Simulation summary

At the r2SCAN+rVV10 level, ZrTiSi (zirconium titanium silicide) (I4/mmm, tetragonal) shows a net spin moment of 0.0 μ_B/atom.
At the r2SCAN level, Ti3CuAl8 (P4/mmm) shows a ΔEf of -0.4 eV per atom.
According to r2SCAN+rVV10, O6PbTeZn (P312, trigonal) has a ΔEf of -1.2 eV per atom.
At the r2SCAN level, the (110) facet of PdO2 (palladium oxide) (Pnnm, orthorhombic) shows an electron work function of 7.5 eV.
At the HSE06 level, PbSn2S6 (P-31m) shows a computed band gap of 1.3 eV.
At the r2SCAN level, the Sc-Ir-Ga compound Sc2Ir3Ga (P63/mmc, hexagonal) shows a crystal density of 12.45 g/cm³, a decomposition energy ΔEd (compound minus competing phases) of 48 meV/atom, a cohesion energy of 6.28 eV per atom and a total DOS at the Fermi energy of 0.43 per eV per atom.
According to PBE, Ba2CaAl2Ge2 (barium calcium aluminum germanide) (Immm, orthorhombic) has a crystal density of 4.08 g/cm³, a decomposition energy ΔEd (compound minus competing phases) of 30 meV/atom, a cohesion energy of 3.33 eV per atom and a total DOS at the Fermi energy of 0.34 per eV per atom.
According to r2SCAN+rVV10, against HSE06's band edges, interstitial H in vacancy-ordered double perovskite Rb2PtBr6 (Fm-3m) has a donor level below the CBM of 1.06 eV and an energy separation between the deepest defect level and the nearest band edge of 1.02 eV.
According to r2SCAN, the Co-Ir-Ga compound CoIrGa2 (Fm-3m, cubic) has a crystal density of 12.44 g/cm³, a decomposition energy ΔEd (compound minus competing phases) of 33 meV/atom, a cohesion energy of 4.72 eV per atom and a total DOS at the Fermi energy of 0.25 per eV per atom.
According to r2SCAN+rVV10, the (331) facet of ThS2 (thorium sulfide) (Fm-3m, cubic) has a specific surface energy of 0.8 J/m2.
At the HSE06 level, NaBi5Re2O16 (P-1) shows a computed smallest direct band-gap energy Eg,dir of 3.34 eV.
According to r2SCAN, the La-Ir-Sn compound LaIrSn3 (P4/nmm, tetragonal) has a net spin moment of 0.0 μ_B/atom.
At the DFT code (r2SCAN) level, WS2 with 10% WSe2, doped with 10^20.56 cm⁻³ Nb, grown at 1100 °C with anion share 0.77 and 10^−4 bar of hydrogen, annealed at 550 °C (remark: hydrogen from H2 or its compound with the anion, whichever gives it the lower chemical potential; in holes, at the solubility limit) shows a base-10 logarithm of the doping limit per cm³ of 20.88.
At the r2SCAN level, the Y-Ta-Ru compound YTa6Ru3 (P4/mmm, tetragonal) shows a crystal density of 14.15 g/cm³, a decomposition energy ΔEd (compound minus competing phases) of 13 meV/atom, a cohesion energy of 7.40 eV per atom and a total DOS at the Fermi energy of 0.42 per eV per atom.
At the r2SCAN level, AsO5V (P4/n, tetragonal) shows a crystal density of 4.09 g/cm³, a decomposition energy ΔEd (compound minus competing phases) of 6 meV/atom and a cohesion energy of 4.97 eV per atom.
At the DFT code (r2SCAN) level, Be-doped AlAs (10^18.4 cm⁻³) grown at 450 °C with an anion share of 0.55 shows a log₁₀ of the hole density in cm⁻³ of 18.20, an acceptor ionization energy of 0.0578 eV and a dopant supersaturation of 0.0460 eV.
According to r2SCAN+rVV10, HgO4S (Cmcm, orthorhombic) has a computed band gap of 1.9 eV. When HgO4S (Pmn21) is measured, the band gap is 4.13 eV (298 K, UV-Vis-NIR transmittance).
According to VASP (LDA), 30 nm of Ge with 3×10²⁰ cm⁻³ P on 1×10¹⁷ cm⁻³ Al, after 10 s at 800 °C has an active surface doping concentration of 7.38 10¹⁹ cm⁻³.
At the HSE (33% exact exchange) defect energies in mass action level, a crystal of GaSb with zinc doping of 10^19.35 per cm³, thermally annealed at 425 °C following 425 °C growth at anion share 0.75 under hydrogen at 10^−1 bar shows a log₁₀ of the hole density in cm⁻³ of 19.35, a log10 of the compensating charge concentration in cm⁻³ of 13.57 and a dopant supersaturation of -0.393 eV.
At the r2SCAN level, Ag2O4Se (Fd-3m, cubic) shows a crystal density of 6.26 g/cm³, a decomposition energy ΔEd (compound minus competing phases) of 26 meV/atom and a cohesion energy of 3.30 eV per atom.
At the PBEsol with the dimer method level, the Zn recoil in GaN under −1% strain shows a recombination barrier of 0.776 eV.
At the DFT code (PBEsol) level, Al2O3: α-Al2O3 with 1 O and 1 H added, in charge state −1, structure 926ec9 shows an energy relative to the starting structure of -0.34 eV.
At the r2SCAN+rVV10 level, ThSi2 (P6/mmm) shows a net spin moment of 0.0 μ_B/atom.
According to HSE06, La2CI2 (R-3m) has a computed band gap of 1.0 eV.